First-principles data

HISS run on orthorhombic Y6Au4AlGa [Cmmm, no. 65] finished: theoretical band gap = 0.00 eV
DFT-LDA run on Ga4PAsSb2 [Cm], +2.25% shear strain between [001] and [010] finished: theoretical band gap = 0.00 eV
PBE0@PBE run on hexagonal La2O3 [P-3m1] finished: theoretical band gap = 6.47 eV [observed: band gap 6.0 eV (indirect, approximate)]
DSH run on NaP3O8 [C2/m] finished: theoretical band gap = 9.37 eV
r2SCAN+rVV10 run on trigonal Cd2ZnS2Te [P3m1, no. 156], +1.5% uniaxial strain along [1-100], other dimensions held (remark: doubtful: the gap is so narrow that the bands may be crossed or inverted) finished: theoretical band gap = 0.03 eV
r2SCAN meta-GGA run on 51R-SiC [R3m], +3.6% uniaxial strain along [0001], other dimensions held finished: theoretical band gap = 2.22 eV [observed: unstrained SiC (4H, P63mc): band gap 3.2 eV (298 K)]
r2SCAN meta-GGA run on velikite (Cu2HgSnS4), -3% biaxial strain in the (001) plane (remark: doubtful: the gap is so narrow that the bands may be crossed or inverted) finished: theoretical band gap = 0.04 eV [observed: unstrained Cu2HgSnS4 (I-42m): band gap 0.83 eV (powder, UV/Vis/NIR diffuse reflectance)]
HSE06 hybrid DFT run on Ag2HgGeS4 [Pmn21], on the lattice of Ag2HgGeSe4 finished: theoretical band gap = 1.18 eV
HSE06 hybrid DFT run on rhombohedral Li2MgHgN2 [R3m, no. 160] finished: theoretical band gap = 0.46 eV
mBEEF run on L12 FePt3 [Pm-3m], +1.6% uniaxial strain along [111], other dimensions held (remark: not the ground state) finished: theoretical band gap = 0.00 eV
GW (G0W0@r2SCAN) run on monoclinic La2ScAlO6 [C2/m, no. 12] finished: theoretical band gap = 5.63 eV
B3PW91 run on trigonal HgHfN2 [P3m1, no. 156] finished: theoretical band gap = 1.70 eV
r2SCAN meta-GGA run on tetragonal Ti3Ga [I4/mmm, no. 139] finished: theoretical band gap = 0.00 eV
DFT-LDA run on SnPb3O6 [R3] finished: theoretical band gap = 1.81 eV
HSE06 hybrid DFT run on monoclinic HgInPb [C2/m, no. 12] finished: theoretical band gap = 0.00 eV
GW (G0W0@r2SCAN) run on orthorhombic RuGa2 [Fddd, no. 70] finished: theoretical band gap = 0.96 eV [observed: optical gap 0.85 eV (298 K)]
GGA-PBEsol run on orthorhombic Y2FeNiGe4 [Amm2, no. 38] finished: theoretical band gap = 0.00 eV
GGA-PBEsol run on rhombohedral B5SbAs4 [R3m, no. 160] finished: theoretical band gap = 0.56 eV
GGA-PBEsol run on cubic SnHg3S4 [P-43m, no. 215], -1% biaxial strain in the (001) plane finished: theoretical band gap = 0.24 eV
PBEsol+SOC run on tetragonal RuPt2Ni2Al5 [P4mm, no. 99] finished: theoretical band gap = 0.00 eV
GGA-PBEsol run on Ru2PtAl3 [P4/mmm], at 5 GPa finished: theoretical band gap = 0.00 eV
TASK run on cubic K3SeO4F [P-43m, no. 215], on the lattice of K3TeO4F finished: theoretical band gap = 6.60 eV
HSE12s run on cubic Sr2UMgO6 [Fm-3m, no. 225] finished: theoretical band gap = 4.61 eV
DFT-LDA run on monoclinic Ni7Cu3 [C2/m, no. 12] finished: theoretical band gap = 0.00 eV